First-principles data

Experiment gives unstrained K2Sn2O3 (R-3m) a volume of 21.28 Å³/atom (diffraction). According to WC, K2Sn2O3 [I2_13] (+0.8% equibiaxial strain in (111)) has a volume of 20.6 Å³ per atom.
At the PBEsol level, α-aluminum arsenate (remark: doubtful) shows a hole mass (harmonic mean over directions) of 4.008 m_e.
According to PBE, SrAs2O6 [P-31m] (at 8 GPa) (remark: without LO-TO splitting) has a highest zone-center phonon of 745 cm⁻¹.
At the TPSS level, ScGa2AlO6 [R3] (remark: doubtful: it includes the strain energy of another functional's geometry) shows a formation energy of -2.61 eV per atom.